Calculated properties

When Pd3FePt4 in P4/mmm is calculated with HISS, the calculated band gap is 0.0 eV. When Rb2PbCd2Se4 in C2/m (at 6 GPa) is calculated with M05, the calculated minimum direct band gap is 3.467 eV and the median photon energy of the optical transitions is 6.471 eV. We ran LDA on Sc2Se3 (scandium sesquiselenide) in Fddd (+3% uniaxial deformation along [001], cell otherwise fixed) (remark: doubtful) and found that its average electron effective mass is 0.44 mₑ. When MgPb3SnTe5 in R3m (ordered, space group R3m, 7% unlike pairs) is calculated with GAM (remark: doubtful: it includes the strain energy of another functional's geometry), the relative energy taking the R3m atomic ordering with 29% unlike-species pairs as zero is 3.828 meV/atom. When WAlSe4 in Cmmm is calculated with PBEsol, the atomic volume is 22 Å³/atom. We ran PET-MAD-S 1.6 (machine-learned potential) on Hf3Pd2Pb3 in P-62m and found that its Hill shear modulus is 33.45 GPa, its VRH Young's modulus is 90.63 GPa, its second-order elastic constant C11 is 160.7 GPa, its second-order elastic constant C12 is 74.33 GPa, its second-order elastic constant C13 is 81.86 GPa and its second-order elastic constant C33 is 140.6 GPa. We ran r2SCAN on TiFeN in P4/nmm (collinear uudd ordering) and found that its net magnetization is 0.0 Bohr magnetons per atom. When L21 TaCo2Al (+2% equibiaxial strain in (110)) is calculated with PBEsol, the density is 10.35 g/cm³, the avg. NN distance rNN is 2.538 angstrom, the minimum distance from Co to its nearest neighbors is 2.536 angstrom, the maximum first-shell bond length around cobalt is 2.606 angstrom and the strain perpendicular to the (110) plane is -1.489 %. We ran HSE06 on ordered Zn0.75Hg0.25S0.75Te0.125Se0.125 in Imm2 (-0.8% equibiaxial strain in (001)) and found that its atomic volume is 23 Å³/atom. When S in P3121 is calculated with PET-MAD-S 1.6 (machine-learned potential), the lowest optical phonon frequency at Γ (imaginary shown as negative) is 96.20 cm⁻¹. When Mg2CoZn3 in R-3m (+1.2% shear strain between [11-20] and [1-100]) is calculated with r2SCAN, the avg. NN distance rNN is 2.621 angstrom, the minimum distance from Co to its nearest neighbors is 2.496 angstrom and the maximum first-shell bond length around cobalt is 2.505 angstrom. We ran HSE06 on wurtzite beryllium monoxide in P63mc (shear strain of +5.4% between the [11-20] and [1-100] directions) and found that its calculated minimum direct band gap is 9.482 eV, its ΔE vs. the undeformed cell is 10.44 meV/atom and its shear stress is 9.053 GPa. When unstrained BeO (wurtzite, P63mc) is measured, the band gap is 10.6 eV. We ran r²SCAN+D3(BJ)-ATM+SOC on C10H14O4Pt in P-1 (at 2 GPa) and found that its average electron effective mass is 2.28 mₑ. We ran HSE06 on Ag6Si2O7 (silver disilicate) in P2/c and found that its refractive index at 589 nm is 2.336, its refractive index at 193 nm is 2.016 and its optical extinction coefficient at a wavelength of 193 nm is 0.784. When Pb2Zn3S2Se3 in Imm2 is calculated with PET-OMat-S (machine-learned potential), the lowest optical phonon frequency at Γ (imaginary shown as negative) is -30.67 cm⁻¹. We ran WC on CoAl (cobalt monoaluminide) in R-3m and found that its calculated band gap is 0.0 eV. As measured, CoAl (Pm-3m) has a band gap of 0 eV (metallic, no gap). When Ag2GaBSe4 in I-42m is calculated with HSE06, the calculated band gap is 1.0 eV. We ran TM on KNaZn3O4 in Cm and found that its calculated minimum direct band gap is 1.134 eV. We ran SevenNet-0 (machine-learned potential) on V3HgN2 in P63/mmc and found that its incompressibility is 175 GPa. When Be8CoIrAl2 in P-4m2 (at 3 gigapascals) is calculated with HSE06, the atomic volume is 9 Å³/atom. When LaPtGa5 in P4/mmm is calculated with r2SCAN, the atomic volume is 20 Å³/atom. When ordered Ba0.8Ca0.2O in I4/m is calculated with SCAN+rVV10 (remark: doubtful), the average electron effective mass is 0.55 mₑ. We ran PBEsol on Sr2ZrPbO6 in I4/m (remark: without LO-TO splitting) and found that its maximum zone-center phonon frequency (no LO-TO splitting) is 732 cm⁻¹. When Y2Ag2Ga3 in C2/m is calculated with r²SCAN+rVV10, the formation energy from the elements is -0.5 eV per atom. When RbSc5Te8 in C2/m (under uniaxial strain of -2% in the [100] direction) is calculated with r2SCAN, the atomic volume is 32 Å³/atom. We ran PBEsol on La6GdSe8 in Fm-3m (-1.2% equibiaxial strain in (001)) and found that its density is 6.396 g/cm³, its avg. NN distance rNN is 2.939 angstrom, its minimum distance from La to its nearest neighbors is 2.960 angstrom, its maximum first-shell bond length around lanthanum is 3.005 angstrom and its strain perpendicular to the (001) plane is 0.274 %. We ran PBEsol on CrCuPd6 in P4/mmm (remark: not the ground state; without LO-TO splitting) and found that its maximum zone-center phonon frequency (no LO-TO splitting) is 234 cm⁻¹. We ran LAK on PbFBr in Cmcm (started as P21/m) (remark: doubtful: it includes the strain energy of another functional's geometry) and found that its formation energy from the elements is -2.1 eV per atom. When C28H16N2 in C2/c is calculated with HSE06+D3(BJ), the calculated band gap is 2.2 eV. We ran MACE-MPA-0 (machine-learned potential) on La3Al15Ge5O37 in Cc and found that its incompressibility is 120 GPa. When TaAu2Pd in Pmmn is calculated with PET-OMat-S (machine-learned potential), the formation energy from the elements is -0.2 eV per atom. We ran PBEsol+DMFT on Zr3Co2Ga3 in P-62m and found that its calculated band gap is 0.0 eV.